First-principles data

perovskite TiPrO3; DFT (PBE); mean atomic volume: 12 Å3/atom
ordered K0.4Na1.6O in C2/m; DFT (r2SCAN); mean atomic volume: 16 Å3/atom
Hg2NiPdS4 in P-1; r2SCAN+rVV10; mean atomic volume: 20 Å3/atom
Ruddlesden–Popper TiLaKO4; DFT (r2SCAN); mean atomic volume: 15 Å3/atom; vs measured: volume 14.20 Å³/atom (298 K, diffraction)
KNaAg2O4 in Pmmn; DFT (r2SCAN); mean atomic volume: 16 Å3/atom
Fe2MnW in F-43m; DFT (PBE); mean atomic volume: 12 Å3/atom
FeMnLiF6 in R3; r2SCAN+U; mean atomic volume: 12 Å3/atom
TaKO2 in R-3m; r2SCAN+rVV10; mean atomic volume: 12 Å3/atom
HgO in I41/acd; r2SCAN+rVV10; mean atomic volume: 18 Å3/atom; vs measured: HgO (Imm2): volume 16.13 Å³/atom (diffraction)
V3Fe2Si3N in P63/mcm; DFT (PBEsol); mean atomic volume: 11 Å3/atom
SrAl2S4 in I-4; r2SCAN+rVV10; mean atomic volume: 24 Å3/atom
CrMnRbSe2 in I-4m2; hybrid DFT (HSE06); mean atomic volume: 26 Å3/atom
CrFeMnO4 in Imma; r2SCAN+U; mean atomic volume: 11 Å3/atom
Al3ScC3 in P63/mmc; DFT (PBE); mean atomic volume: 12 Å3/atom; vs measured: volume 11.68 Å³/atom (diffraction)
Gd2Pd3Pt3 in Im-3m; DFT (r2SCAN); mean atomic volume: 17 Å3/atom
PbCaSr in Pnma; DFT (r2SCAN); mean atomic volume: 36 Å3/atom; vs measured: volume 35.84 Å³/atom (diffraction)